crystal & space group & functional & volume [Å³ per atom] & experiment \\
\hline
Ca2N & R-3m, no. 166 & DFT (r2SCAN) & 24 & volume 24.02 Å³/atom (298 K, diffraction) \\
Br5Cl5CsRbSn4 & P1, no. 1 & PET-OMat-S (machine-learned potential) & 35 & - \\
In2O8TaV & Amm2, no. 38 & PET-OMAD-S (machine-learned potential) & 14 & - \\
Al3As2Ga2InP4 & Cm, no. 8 & GFN1-xTB (tight binding) & 23 & - \\
MoSe4Ti & P-6m2, no. 187 & PBE+D3(BJ) & 20 & - \\
O6Pb2TiZr & P4mm, no. 99 & DFT (PBEsol) & 13 & - \\
Bi2Ge2Te5 & Cm, no. 8 & DFT (PBE) & 34 & - \\
ordered Zr0.5Ti0.5O2 & I41/a, no. 88 & MACE-MPA-0 (machine-learned potential) & 11 & - \\
ordered In0.5Al0.5P & Cm, no. 8 & DFT-LDA & 22 & - \\
wurtzite GaAs & P63mc & MACE-MPA-0+D3(BJ) (machine-learned potential) & 23 & GaAs (F-43m): volume 22.59 Å³/atom (diffraction) \\
Al3B2GaN12Sc6 & P31m, no. 157 & SevenNet-0 (machine-learned potential) & 12 & - \\
ordered Si0.25Ge0.75 & Cm, no. 8 & MACE-MPA-0 (machine-learned potential) & 24 & - \\